First-principles data

According to MS1, BaYZn2Ga2 in P-3m1 (remark: doubtful: it includes the strain energy of another functional's geometry) has an enthalpy of formation of -0.53 eV/atom.
At the PBEsol level, CsNbI5Cl in P1 (remark: doubtful) shows a me* of 1.01 m_e.
According to PBEsol, ω-titanium has a volume of 16.4 A^3/atom. Experiment gives Ti (P63/mmc) a volume of 17.64 Å³/atom (diffraction).
According to PET-OMat-S (machine-learned potential), Nb8Ti in I4/mmm (ε_biax = -2.4% in the (100) plane) has an E_strained − E_unstrained of 12.12 meV per atom and a mean in-plane normal stress in the tension-positive convention of -4.670 GPa.
According to rev-vdW-DF2, Ti2MoSe2Te4 in P3m1 has an enthalpy of formation of -0.55 eV/atom.
At the PBEsol level, YNaO2 in P6_3/mmc shows a volume of 16.7 A^3/atom. When YNaO2 (C2/c) is measured, the volume is 13.62 Å³/atom (diffraction).
According to r2SCAN+D3(BJ), carbon ditelluride (CTe2) in Pbcn (ε_biax = -1.2% in the (001) plane) (remark: doubtful) has a me* of 0.65 m_e.
According to r2SCAN, Pb4Sn3S7 in Imm2 (ε_[100] = -4.5%, uniaxial) has an E_strained − E_unstrained of 10.15 meV per atom and an applied uniaxial stress (σ > 0 for tension) of -2.781 GPa.
At the PET-OMat-S (machine-learned potential) level, Ta2Ir3Co3 in Pm shows a modulus of rigidity (Hill average) of 134.3 GPa, a VRH Young's modulus of 345.7 GPa, a Poisson's ratio (Hill) of 0.287, a polycrystalline P-wave velocity of 5.156 km s⁻¹, a polycrystalline shear wave velocity of 2.819 km s⁻¹ and an elastic Debye temperature θD of 391.2 K.
According to HSE06+D3, NbOBrI2 in C2/m (P = 2 GPa) has a lattice constant a of 13.58 Å, a b of 3.809 Å, a lattice constant c of 11.83 Å, a theoretical density of 5.412 g/cc, a mean distance to the closest neighbouring atom of 2.349 Å and a smallest first-neighbour distance of niobium of 1.909 Å.
At the SevenNet-0 (machine-learned potential) level, Ca2AlNbO6 in C2/m shows a modulus of rigidity (Hill average) of 84.02 GPa, a VRH Young's modulus of 215.8 GPa, a Poisson's ratio (Hill) of 0.284, a polycrystalline P-wave velocity of 8.069 km s⁻¹, a polycrystalline shear wave velocity of 4.431 km s⁻¹ and an elastic Debye temperature θD of 651.8 K.
At the HSE06 level, PuIn3 in P4/mmm (ε_biax = +2.4% in the (001) plane) (remark: not the ground state) shows a magnetic moment of 0.00 μB per atom.
At the PET-OMat-S (machine-learned potential) level, Y2Si2O7 in P21/m shows a volume of 13.2 A^3/atom. Experimentally, it has a volume of 12.79 Å³/atom (diffraction).
At the r2SCAN+D3(BJ) level, CsMg3CdBi3 in Pmm2 shows a volume of 33.1 A^3/atom.
At the LDA level, TiMn4Mo in F-43m (remark: doubtful: the average over energy may be far from the value at the Fermi level itself, and can even change the other way) shows a density of states within about 0.2 eV of the Fermi energy of 1.632 states/eV per atom.
At the r2SCAN level, HfZr2O in C2 (P = 9 GPa) shows a lattice constant a of 5.495 Å, a b of 9.591 Å, a lattice constant c of 5.070 Å, a theoretical density of 9.370 g/cc, a mean distance to the closest neighbouring atom of 2.215 Å and a smallest first-neighbour distance of zirconium of 2.228 Å.
According to SevenNet-l3i5 (machine-learned potential), Y2Fe2In in Cmmm (-0.8% biaxial strain in the (010) plane) has a volume of 21.1 A^3/atom.
At the MS1 level, Al2Te3 in Imm2 shows a volume of 33.4 A^3/atom.
At the LDA level, VTiNbS6 in Cm shows a magnetic moment of 0.00 μB per atom.
At the LDA level, VSn2Se6 in P-31m (remark: not the ground state; doubtful) shows a volume of 22.6 A^3/atom.
At the r2SCAN level, Sc3SiS2 in Immm (ε_biax = +1% in the (001) plane) shows a density of states within about 0.2 eV of the Fermi energy of 0.297 states/eV per atom, an E_strained − E_unstrained of 2.298 meV per atom and a mean in-plane normal stress in the tension-positive convention of 1.928 GPa.
According to SevenNet-l3i5 (machine-learned potential), HfTi2N in Cmmm (remark: without LO-TO splitting) has a maximum zone-center phonon frequency (no LO-TO splitting) of 480 cm-1.
At the MACE-MPA-0 (machine-learned potential) level, V4MnRu in P4/mmm shows a modulus of rigidity (Hill average) of 107.6 GPa, a VRH Young's modulus of 282.6 GPa, an elastic constant C11 of 416.0 GPa, an elastic constant C12 of 160.2 GPa, an elastic constant C13 of 175.9 GPa and an elastic constant C33 of 413.0 GPa.
According to PBEsol, NpPd2Ge2 in I4/mmm has a lattice constant a of 4.113 Å, a lattice constant c of 10.47 Å, a theoretical density of 11.16 g/cc and a mean distance to the closest neighbouring atom of 2.591 Å. Measurements on it find a = 4.252, c = 10.11 Å (ThCr2Si2 type, X-ray powder diffraction).